Ga2NP in P-3m1, at 4.5 GPa / DFT (PBEsol) / theoretical energy gap: 0.00 eV
Ga₂AlP₂As in No. 156 / GW (G0W0 from PBE) / theoretical energy gap: 2.07 eV
cubic zirconium(IV) oxide / DFT (PBE) / theoretical energy gap: 3.41 eV [experimental value: band gap 6.1 eV (cubic, direct)]
Ge₂COS in No. 9, (001) biaxial strain, ε = -1.5% / PBE0@PBE / theoretical energy gap: 3.35 eV
antifluorite dirubidium sulfide in No. 225, (001) biaxial strain, ε = -1% / DFT (PBE) / theoretical energy gap: 2.01 eV
SnSi₁₁ in No. 115 / DFT (PBE) / theoretical energy gap: 0.28 eV
ordered In₀.₆₂₅Ga₀.₃₇₅Te in No. 5, shear strain of +2.25% between the [100] and [010] directions / DFT-LDA / theoretical energy gap: 0.18 eV
GaSe in C2/m / GW (G0W0 from PBE) / theoretical energy gap: 1.59 eV [experimental value: GaSe (P-6m2): band gap 1.99 eV (band-edge photoluminescence peak)]
ZnSnAl4O8 in C2/m / HSE06@PBE / theoretical energy gap: 1.34 eV
ordered Sn₀.₅Si₀.₅TeF in No. 31 / rev-vdW-DF2 / theoretical energy gap: 0.49 eV
Ag₃CuI₄ in No. 215 / PBE+D3(BJ) / theoretical energy gap: 1.10 eV
ordered Ga₀.₇₅Al₀.₂₅P in No. 156 / GW (G0W0 from PBEsol) / theoretical energy gap: 2.08 eV
orthorhombic mercury monoxide, shear strain of +0.75% between the [001] and [100] directions / HSE06@PBE / theoretical energy gap: 2.18 eV [experimental value: unstrained HgO (Pnma): band gap 2.19 eV (powder, photoconductivity)]
ordered PbHgSe₀.₅Te₁.₅ in No. 8, [010] axis strained uniaxially by +2.4% / DFT (PBE) / theoretical energy gap: 0.52 eV
PbRuP₂ in No. 160, under an applied pressure of 6 GPa / DFT (PBEsol) / theoretical energy gap: 0.00 eV
CrFeO₃ in No. 148 / WC (remark: doubtful: the gap is so narrow that the bands may be crossed or inverted) / theoretical energy gap: 0.05 eV [experimental value: CrFeO3 (alloy, R-3c): band gap 1.67 eV (diffuse reflectance at room temperature)]